r2SCAN+D4 run on TiOCl (Pmmn, #59) finished: bulk modulus B = 37 GPa; vs observed: bulk modulus 31 GPa (orthorhombic layered oxyhalide, ambient-pressure phase, 300 K, synchrotron x-ray powder diffraction)
revPBE+D3, Reuss's bound, as under hydrostatic pressure run on Li₂B₄O₇ (I4₁cd, #110) finished: bulk modulus B = 39 GPa
BEEF-vdW run on pyrite-type PtAs₂ finished: bulk modulus B = 120 GPa; vs observed: bulk modulus 224 GPa (cubic pyrite, powder, synchrotron X-ray diffraction in diamond anvil cell)
r2SCANh run on TbVO4 (I41/amd) finished: bulk modulus B = 146 GPa; vs observed: bulk modulus 122 GPa (zircon, powder, 300 K, high-pressure synchrotron XRD)
rVV10 run on hcp Tm (P6₃/mmc, #194) finished: bulk modulus B = 48 GPa; vs observed: bulk modulus 44.5 GPa (hexagonal)
PBE0, Reuss's bound, as under hydrostatic pressure run on CrOCl (Pmmn, #59) finished: bulk modulus B = 2 GPa; vs observed: bulk modulus 29 GPa (orthorhombic FeOCl-type layered ambient phase, single crystal, single-crystal x-ray diffraction in diamond anvil cell)
vdW-DF2 run on ceria (CeO₂) (Fm-3m, #225) finished: bulk modulus B = 154 GPa; vs observed: bulk modulus 230 GPa (cerianite, powder, isothermal, K' assumed 4, diamond anvil cell XRD)
r2SCAN, Reuss's bound, as under hydrostatic pressure run on tetragonal CsPb2Br5 (I4/mcm) finished: bulk modulus B = 13 GPa; vs observed: bulk modulus 11.5 GPa (tetragonal layered, high-pressure diffraction)
LAK run on CdSiP₂ (I-42d, #122) finished: bulk modulus B = 81 GPa; vs observed: bulk modulus 97 GPa (chalcopyrite)
revTPSS run on ferroelectric NaNO₂ finished: bulk modulus B = 23 GPa; vs observed: bulk modulus 21.9 GPa (single crystal, diamond-anvil single-crystal XRD)
vdW-DF-cx run on CeB₆ (cerium boride) (Pm-3m, #221) finished: bulk modulus B = 174 GPa; vs observed: bulk modulus 166 GPa (CaB6 type)
vdW-DF2 run on chalcopyrite AgGaS₂ finished: bulk modulus B = 50 GPa; vs observed: bulk modulus 67 GPa (chalcopyrite)